DFT-PBE run on wurtzite InN (P6₃mc) finished: V/N = 16.1 Å³ per atom [experiment: volume = 15.39 Å³/atom (diffraction)]
DFT-PBEsol run on CdMnSe2 (R-3m), +2.4% biaxial strain in the (0001) plane finished: net spin moment = 0.00 μB per atom
DFT-PBEsol run on Ge3SSe2 (P-3m1) finished: V/N = 20.7 Å³ per atom
DFT (LDA) run on GaN₂Sn (R-3m), 7.5 GPa finished: mean density of states in a window of roughly ±0.2 eV centred on EF = 0.206 states/eV per atom, average Fermi velocity = 8.687 10⁵ m/s